First-principles data

crystal; symmetry; system; method; remark; result; experimental value
In7P4As3; No. 160; substitutional gallium on the indium site (GaIn) (site 1 of 7), 1 in 21; HSE06 hybrid DFT; -; "calculated largest eigenvalue gap in the neighborhood of the Fermi level 0.881 eV; calculated occupied-unoccupied gap 0.881 eV"; -
Mg2KCsSb2; No. 99; neutral copper interstitial defect (Cu_i), 24-atom cell; DD-r2SCANH; -; "calculated largest eigenvalue gap in the neighborhood of the Fermi level 0.904 eV; calculated occupied-unoccupied gap 0.591 eV; total spin magnetic moment of the cell 0.996 μ_B; maximum local spin moment 0.130 μ_B"; -
α-Bi2Se3; -; substitutional carbon on the selenium site (CSe) (3-fold site), 16.7% C; mBEEF; -; "calculated largest eigenvalue gap in the neighborhood of the Fermi level 0.386 eV; calculated occupied-unoccupied gap 0.035 eV"; undoped Bi2Se3 (tetradymite, R-3m): band gap = 0.27 eV (298 K)
Cs2TeCl4Br2; I4/mmm; neutral Cs vacancy, 36-atom cell; TPSS; doubtful: the moment doesn't fit the electron count, so bands are partly filled on this k-mesh; "calculated largest eigenvalue gap in the neighborhood of the Fermi level 2.398 eV; calculated occupied-unoccupied gap 0.000 eV"; -
SnPSe3; No. 14; -; DFT (PBEsol); -; "calculated largest eigenvalue gap in the neighborhood of the Fermi level 1.195 eV; calculated occupied-unoccupied gap 1.195 eV"; band gap = 1.73 eV (single crystal)
monoclinic WO3; P21/c; -; HSE06 hybrid DFT; -; "calculated largest eigenvalue gap in the neighborhood of the Fermi level 2.950 eV; calculated occupied-unoccupied gap 2.950 eV"; band gap = 2.8 eV (n-type)
LaGaOS2; Pbcm; P substituting for O, 1 in 8; DFT (PBEsol); -; "calculated largest eigenvalue gap in the neighborhood of the Fermi level 1.480 eV; calculated occupied-unoccupied gap 0.191 eV"; undoped LaGaOS2 (Pbcm): band gap = 3.0 eV (diffuse reflectance)
NbLiO2; No. 194; substitutional boron on the oxygen site (BO), 1 in 16; B3PW91; -; "calculated largest eigenvalue gap in the neighborhood of the Fermi level 0.283 eV; calculated occupied-unoccupied gap 0.283 eV; total spin magnetic moment of the cell 1 μ_B; maximum local spin moment 0.272 μ_B"; -